First-principles data

WC gives InGa3Al2P6 (Pmm2) a hole mass (harmonic mean over directions) of 0.375 m_e.

HSE06+D3(BJ) predicts that 1T-HfSe₂ (-1.6% [112̄0] uniaxial strain) has a calculated band gap of 0.68 eV. Experimentally, unstrained HfSe2 (P-3m1) has a band gap of 1.31 eV (20 K, transmittance and thermoreflectance).

rVV10 gives hexagonal BrHIY (#186) (at 3 GPa) a lowest optical phonon at the zone centre (negative if imaginary) of 29.28 cm⁻¹.

OFR2 predicts that La2AuZnSi2 (P-6m2) (remark: doubtful: it includes the strain energy of another functional's geometry) has an energy of formation of -0.79 eV/atom.

PBEsol predicts that orthorhombic AgMoRhW (#47) has a bulk modulus of 260 GPa.

HSE06 gives rhombohedral BiCl₆CsCu₂ (#148) (at 1 GPa) a calculated smallest direct gap of 3.637 eV.

evGW0@r2SCAN predicts that KB3S5 (P1) (-2.4% uniaxial strain along [010]) has a calculated band gap of 4.56 eV.

LDA gives cubic Cu₃Sc (#225) a density of states within about 0.2 eV of the Fermi level of 0.646 states/eV per atom and a mean Fermi velocity of 5.056 10⁵ m/s.

PBEsol predicts that orthorhombic CoFeMnSn (#47) has a density of states within about 0.2 eV of the Fermi level of 1.003 states/eV per atom, a mean Fermi velocity of 1.824 10⁵ m/s, a spin polarisation near the Fermi level of -50.72 %, a shear modulus (Hill average) of 68.68 GPa, a Young's modulus (Hill average) of 181.0 GPa and a largest spin moment on one atom of 2.880 μB.

HSE06 predicts that rhombohedral Ge₃Si₇ (#160) has a calculated smallest direct gap of 1.795 eV.

HISS predicts that CdIrF6 (R-3) (remark: doubtful) has a calculated band gap of 3.33 eV.

r2SCAN+rVV10 gives GaNbO4 (Pnc2) (remark: doubtful) a hole mass (harmonic mean over directions) of 2.066 m_e.

LDA gives monoclinic CdTe₄V₂ (#12) a calculated band gap of 0.00 eV.

r2SCAN predicts that rhombohedral AsInZr₂ (#160) has a density of 6.865 g/cm³, a mean distance to the nearest neighbour of 2.754 Å, a lattice constant a of 3.658 Å, a lattice constant c of 23.31 Å and a mean distance from the As site to its 6 nearest neighbours of 2.635 Å.

r2SCAN predicts that CY₂ electride (under biaxial strain of +1.6% in the (0001) plane, other dimensions fixed) (remark: without LO-TO splitting) has a top optical phonon of 381 cm-1.

r2SCAN+SOC predicts that tetragonal Hf₄RhZr (#123) has a volume of 20.7 Å³/atom.

LDA gives hexagonal CuPdTa (#187) (cell parameters taken from TaNiCu) a density of states within about 0.2 eV of the Fermi level of 0.545 states/eV per atom and a mean Fermi velocity of 5.538 10⁵ m/s.

HSE06 predicts that tetragonal MoPdTi (#129) has an energy of formation of -0.49 eV/atom.

RPA@r2SCAN predicts that hexagonal BN has an energy of formation of -1.30 eV/atom. Experimentally, it has a formation enthalpy of -251 kJ/mol, or -1.301 eV/atom (hexagonal (h-BN), 298 K).

r2SCAN predicts that trigonal Ga₃InP₃Sb (#156) (+0.8% equibiaxial strain in (112̄0)) has a lowest optical phonon at the zone centre (negative if imaginary) of 45.28 cm⁻¹.

HSE06 gives hexagonal AuIn₂PtTi₂ (#187) a density of states within about 0.2 eV of the Fermi level of 0.376 states/eV per atom.

r2SCAN predicts that cubic LaRhTe (#216) (remark: without LO-TO splitting) has a top optical phonon of 152 cm-1.

r2SCAN+D3(BJ) predicts that cubic Ge₃N₄ (#220) has a highest zone-centre vibration of the computed cell of 865.3 cm⁻¹.

PBEsol gives Cs2CdS2 (Ibam) (+0.8% biaxial strain in the (010) plane) an energy relative to the unstrained cell of 0.535 meV/atom and a mean in-plane stress, positive in tension of 0.314 GPa.